We ran r²SCAN on ScSe in P63/mmc and found that its real part of the relative permittivity at 633 nm is -3.5 and its imaginary permittivity ε″ at 633 nm is 6.0.
When CaPdPtIn2 in #129 is calculated with r²SCAN, the minimum Pt–In interatomic distance is 2.65 Å, the minimum Pd–In interatomic distance is 2.67 Å and the minimum Ca–Pt interatomic distance is 3.24 Å.
We ran r²SCAN on Ca2Ni4GeSi in P-3m1 and found that its interband contribution to ε2 at 3 eV is 6.7 and its interband contribution to ε2 at 5 eV is 4.9.
When Ag2SbAsSe4 in #74 is calculated with r²SCAN, the centre of gravity of the occupied As 4s states with respect to the Fermi energy is -10.88 eV, the arsenic 4p occupation number per atom is 2.7, the selenium 4p occupation number per atom is 4.5 and the centre of gravity of the occupied Se 4p states with respect to the Fermi energy is -3.53 eV.
We ran r2SCAN+rVV10 on Sr2GaSnTe5 in #36 and found that its tellurium 5p density of states at the Fermi energy per eV per tellurium atom is 0.39.
When CaRh2B2N in #139 is calculated with r²SCAN, the bulk modulus is 197 GPa.
When Ga3AsTe3 in Pmn21 is calculated with r2SCAN+rVV10, the average electron effective mass is 0.23 m_0.
Experimentally, Ni2HfSn (Fm-3m) has a volume of 15.19 Å³/atom (diffraction). When Ni2HfSn in #194 is calculated with r²SCAN, the volume is 15.6 Å³ per atom.